First-principles data

Task: estimate the PET-OMat-S (machine-learned potential) result for monoclinic ReMo<sub>4</sub> (space group C2/m) (+0.5% (001) biaxial strain).
Answer: V/N 16 Å³/atom

Q: What does vdW-DF-cx give for Mg3Zn2S5 (space group I4/mmm) (at 20 GPa)?
A: The V/N is 15 Å³/atom.

Task: estimate the RPBE result for trigonal Al<sub>2</sub>GaAs<sub>3</sub> (space group P3m1).
Answer: V/N 24 Å³/atom

Task: estimate the DFT-PBEsol result for omega-phase Ti.
Answer: V/N 16 Å³/atom
Experimentally, Ti (P63/mmc) has a volume of 17.64 Å³/atom (diffraction).

Q: What does rev-vdW-DF2 give for trigonal PbSiCSn (space group P3m1) (2 GPa)?
A: The V/N is 20 Å³/atom.

Q: What does DFT (LDA) give for Si2GeSn (space group P-4m2) (+0.5% biaxial strain in the (110) plane)?
A: The V/N is 24 Å³/atom.

Q: What does MACE-MPA-0 (machine-learned potential) give for orthorhombic NiFeB (space group Fmmm) (under uniaxial strain of -1.5% in the [001] direction)?
A: The V/N is 9 Å³/atom.

Q: What does Tersoff (force field) give for 8H-SiC (space group P6<sub>3</sub>mc) (under uniaxial strain of -0.75% in the [11-20] direction)?
A: The V/N is 10 Å³/atom.
In experiments on unstrained SiC (8-layer polytype, P63mc), the volume is 10.34 Å³/atom (diffraction).

Q: What does DFT-PBE give for CrSi2 (space group P6422) (at 1.5 GPa)?
A: The V/N is 12 Å³/atom.
Experiment gives CrSi2 (P6422) at ambient pressure a volume of 12.02 Å³/atom (diffraction).

Q: What does MACE-MPA-0 (machine-learned potential) give for cubic MoCo (space group Pm-3m) (remark: not the ground state)?
A: The V/N is 13 Å³/atom.

Q: What does DFT-r2SCAN give for monoclinic CuCoTi<sub>2</sub> (space group P2<sub>1</sub>/m)?
A: The V/N is 14 Å³/atom.

Task: estimate the DFT-PBE result for orthorhombic Ta<sub>2</sub>O<sub>5</sub> (space group Pmm2) (-1% (001) biaxial strain).
Answer: V/N 13 Å³/atom
Experimentally, unstrained Ta2O5 (Pmmm) has a volume of 12.73 Å³/atom (diffraction).

Q: What does DFT-PBE give for B2 ZnNi?
A: The V/N is 12 Å³/atom.
Experiment gives it a volume of 12.30 Å³/atom (diffraction).

Q: What does DFT-PBE give for AgInB2C2 (space group P-3m1) (at 3 GPa)?
A: The V/N is 11 Å³/atom.

Q: What does PET-MAD-S 1.6 (machine-learned potential) give for tetragonal Sn<sub>2</sub>HfBa<sub>3</sub>O<sub>9</sub> (space group P4/mmm) (under uniaxial strain of -1% in the [110] direction)?
A: The V/N is 14 Å³/atom.

Q: What does vdW-DF-cx give for 2H-ZnSe (+2% (0001) biaxial strain)?
A: The V/N is 24 Å³/atom.
Experimentally, unstrained ZnSe (P63mc) has a volume of 22.39 Å³/atom (diffraction).

Task: estimate the SevenNet-0 (machine-learned potential) result for NaLaTi2O6 (space group Fm-3m).
Answer: V/N 12 Å³/atom

Q: What does PBE+rVV10L give for rhombohedral NiAgAsCl (space group R3m) (10 GPa)?
A: The V/N is 16 Å³/atom.

Task: estimate the DFT-PBEsol result for GdLaRu4Si4 (space group Cmmm).
Answer: V/N 17 Å³/atom

Task: estimate the DFT-PBEsol result for cubic Ti<sub>2</sub>EuSrO<sub>6</sub> (space group Fm-3m) (12 GPa).
Answer: V/N 11 Å³/atom

Task: estimate the DFT-PBE result for cubic AlV<sub>4</sub>Te<sub>8</sub> (space group F-43m).
Answer: V/N 26 Å³/atom

Task: estimate the SevenNet-0 (machine-learned potential) result for TaNbC2 (space group P-3m1).
Answer: V/N 12 Å³/atom

Q: What does rigid-ion Morse (force field) give for orthorhombic ordered Ge<sub>0.5</sub>Si<sub>0.5</sub>O<sub>2</sub> (space group Cmmm) (+3% (001) biaxial strain)?
A: The V/N is 9 Å³/atom.

Q: What does DFT-PBE give for tetragonal ZnCu<sub>2</sub>Ni (space group P4/mmm) (under uniaxial strain of +0.8% in the [110] direction)?
A: The V/N is 12 Å³/atom.
Experimentally, unstrained ZnCu2Ni (P4/mmm) has a volume of 12.01 Å³/atom (diffraction).

Q: What does DFT-PBE give for WRu (space group P4/mmm)?
A: The V/N is 15 Å³/atom.

Q: What does PET-MAD-S 1.6 (machine-learned potential) give for PtPdNi2Si4 (space group Pm) (+1.5% uniaxial strain along [010])?
A: The V/N is 14 Å³/atom.

Q: What does MACE-MPA-0 (machine-learned potential) give for WC-type NbN (space group P-6m2) (+1.5% biaxial strain in the (0001) plane)?
A: The V/N is 11 Å³/atom.
Experimentally, unstrained NbN (P-6m2) has a volume of 10.44 Å³/atom (diffraction).

Task: estimate the DFT-PBE result for orthorhombic LiMgP (space group Pnma).
Answer: V/N 16 Å³/atom

Q: What does DFT-PBEsol give for trigonal Ni<sub>5</sub>CoO<sub>6</sub> (space group P-3m1) (+2.4% (0001) biaxial strain)?
A: The V/N is 9 Å³/atom.

Task: estimate the PET-OMAD-S (machine-learned potential) result for tetragonal TaLuO<sub>4</sub> (space group P-4m2) (6 GPa).
Answer: V/N 11 Å³/atom
In the lab, TaLuO4 (P2/c) at ambient pressure shows a volume of 11.92 Å³/atom (diffraction).

Task: estimate the MACE-MPA-0 (machine-learned potential) result for orthorhombic SnCu<sub>2</sub>BaSe<sub>4</sub> (space group Ama2) (-1% (001) biaxial strain).
Answer: V/N 27 Å³/atom
Measurements on unstrained SnCu2BaSe4 (Ama2) find a volume of 26.37 Å³/atom (298 K, diffraction).

Task: estimate the PET-MAD-S 1.6 (machine-learned potential) result for B2 CsCl.
Answer: V/N 35 Å³/atom
In experiments on it, the volume is 35.04 Å³/atom (diffraction).